Computed values

* HfSr2O4 (I4/mmm, tetragonal), at 15 GPa: revPBE0 calculated E_gap 6.1 eV
* Sn2CdSe3 (I4/mmm, tetragonal): MACE-MPA-0 (machine-learned potential) enthalpy of formation -0.4 eV/atom
* C6H2B2Cl2O4 (P-1, triclinic), at 4 GPa: LDA (remark: doubtful) direction-averaged hole mass mh (harmonic mean) 1.104 m₀
* VNi2 (I4/mmm): HSE06 (remark: without LO-TO splitting) highest Γ-point phonon frequency 291 cm-1
* Cu2AuIn (P4/mmm): PBEsol C13 125.8 GPa, C33 147.8 GPa, C44 60.29 GPa, isotropic Poisson ratio (VRH) 0.375, aggregate compressional wave velocity VP 3.941 km/s, polycrystalline transverse sound velocity 1.762 km/s
* Hf3Ga3Al2 (Pmmm): PBEsol lowest zone-center optical phonon frequency (negative if imaginary) 88.66 cm-1
* Ga5N2P2As (Imm2, orthorhombic), -2% uniaxial strain along [010]: r2SCAN calculated E_gap 0.6 eV
* Ag2SbGaSe4 (Ama2, orthorhombic): r2SCAN mass per unit volume 5.390 g/cm³, average distance from each atom to its closest neighbor 2.498 angstrom, unit cell dimension a 8.967 angstrom, b lattice parameter 8.420 angstrom, unit cell dimension c 11.80 angstrom
* BaSrPt2Sn6 (Amm2): PET-OMAD-S (machine-learned potential) cell volume per atom 26 Å3/atom
* SrBaTe2O8 (P-3m1, trigonal): r2SCAN mass per unit volume 4.094 g/cm³, average distance from each atom to its closest neighbor 1.955 angstrom, unit cell dimension a 5.985 angstrom, unit cell dimension c 7.952 angstrom, mean distance d_avg of the 4 nearest atoms from the Te site 1.818 angstrom
* HgPb2SSe2 (Cmc21, orthorhombic): SevenNet-l3i5 (machine-learned potential) enthalpy of formation -0.4 eV/atom
* RuCu8 (I4/mmm): GFN1-xTB (tight binding) lowest zone-center optical phonon frequency (negative if imaginary) 77.91 cm-1
* VMnInF6 (P312, trigonal): PBEsol+U maximum atom-resolved spin moment 4.673 Bohr magnetons
* NiCo2O3 (P-3m1, trigonal): SevenNet-l3i5 (machine-learned potential) (remark: not the ground state; doubtful: it relaxed to a cell whose proportions differ from the given one's by over 8%) C44 50.39 GPa, isotropic Poisson ratio (VRH) 0.319, aggregate compressional wave velocity VP 5.768 km/s, polycrystalline transverse sound velocity 2.976 km/s, Debye temperature from elastic constants 465.3 K
* Cl (C2/m, monoclinic): HSE06+D3 cell volume per atom 33 Å3/atom; vs lab value: Cl (Cmce): volume = 27.89 Å³/atom (55 K, diffraction)
* beta-PbO (Pbcm): r2SCAN+rVV10 lowest photon energy hν with α ≥ 10 μm⁻¹ 2.990 eV, reflectivity R(λ = 589 nm) 22.40 %, refractive index at 589 nm 2.797, optical constant k at λ = 589 nm 0.000, refractive index at 193 nm 1.951, optical constant k at λ = 193 nm 1.544; vs lab value: refractive index = 2.51 (massicot, at 589 nm)
* CoPt3 (C2/m), spins up-up-down: r2SCAN calculated E_gap 0.0 eV
* FeSbO4 (I41/a, tetragonal), at 6 GPa: HSE06 total magnetic moment per atom 0.8 μB per atom
* FeLaO3 (R-3c, rhombohedral), spins up-up-down-down: HSE06 total magnetic moment per atom 0.0 μB per atom; vs lab value: FeLaO3 (orthorhombic perovskite, Pnma): saturation moment per atom = 0.0088 μB (single crystal, in a saturating field, weak ferromagnetic moment of canted antiferromagnet, bulk)
* Al4AgMgBa2 (C2/m, monoclinic), -1.6% uniaxial strain along [010]: HSE06 density of states within about 0.2 eV of the Fermi energy 0.478 states/eV per atom, energy relative to the unstrained structure 1.675 meV/atom, σ (uniaxial, tension positive) -1.022 GPa
* Ga2NiCo (P4/mmm, tetragonal), P4/mmm order with 33% unlike pairs: r2SCAN unit cell dimension a 2.742 angstrom, unit cell dimension c 18.75 angstrom, mass per unit volume 9.088 g/cm³, average distance from each atom to its closest neighbor 2.481 angstrom
* MoPtAu (Cmmm): PBEsol+SOC density of states within about 0.2 eV of the Fermi energy 0.775 states/eV per atom
* Zr3Ga3Al2 (Pmmm), +0.75% biaxial strain in the (100) plane: PET-OMat-S (machine-learned potential) cell volume per atom 19 Å3/atom
* KCsH2Br4 (I422, tetragonal): r2SCAN (remark: doubtful) direction-averaged hole mass mh (harmonic mean) 1.178 m₀